formula  symmetry  system  theory  result  experiment
tetragonal Ge2 Si1 Sn1  No. 115  substitutional Sb impurity at the Ge site (Sb$_\text{Ge}$), 12.5% Sb  PBEsol  length of lattice vector a 4.169 Å; lattice parameter c 5.896 Å; average distance from the dopant site to its 4 nearest neighbors 2.715 Å; change in cell volume per atom 3.680 %  -
PtS  P42/mmc  Fe substituting for Pt, 1 in 16  r²SCAN  length of lattice vector a 3.492 Å; lattice parameter c 6.105 Å; average distance from the dopant site to its 4 nearest neighbors 2.286 Å; change in cell volume per atom -0.341 %  -
trigonal S1 Se1 Zr1  No. 156  -  r²SCAN+D3(BJ)  length of lattice vector a 3.727 Å; lattice parameter c 6.012 Å  -
rhombohedral Li1 Na1 Nb2 O6  No. 146  -  PBE  length of lattice vector a 5.393 Å; lattice parameter c 14.00 Å; theoretical density 4.402 g/cm^3; average nearest-neighbor distance 1.960 Å; mean nearest-neighbour (NN) distance of niobium for a coordination number of 3 1.886 Å  -
orthorhombic Ca1 Si1 Sr1  No. 62  -  PBEsol  length of lattice vector a 7.986 Å; cell parameter along the b axis 4.891 Å; lattice parameter c 9.024 Å; theoretical density 2.936 g/cm^3; average nearest-neighbor distance 3.087 Å; separation of the closest pair of atoms 3.010 Å  a = 8.108, b = 4.944, c = 9.17 Å (single crystal, single-crystal X-ray diffraction, on the paper's own axes)
rutile-type IrO$_{2}$  -  substitutional Al impurity at the Ir site (Al$_\text{Ir}$), 1 in 8  r²SCAN  length of lattice vector a 4.493 Å; lattice parameter c 3.132 Å; average distance from the dopant site to its 6 nearest neighbors 1.915 Å; change in cell volume per atom -2.070 %  -
orthorhombic Hf1 Si4 Ti3  No. 47  -  PBEsol  length of lattice vector a 3.672 Å; cell parameter along the b axis 4.234 Å; lattice parameter c 7.635 Å; theoretical density 6.077 g/cm^3; average nearest-neighbor distance 2.630 Å; mean nearest-neighbour (NN) distance of hafnium for a coordination number of 12 2.792 Å  -
La2Zr2O7  Fd-3m  -  PBE  length of lattice vector a 10.86 Å; theoretical density 5.939 g/cm^3; average nearest-neighbor distance 2.179 Å; mean nearest-neighbour (NN) distance of zirconium for a coordination number of 6 2.115 Å  a = 10.795 Å (powder XRD at ambient conditions), density 6.0941 g/cm³ (pyrochlore, ceramic, theoretical density from XRD cell, X-ray lattice parameter)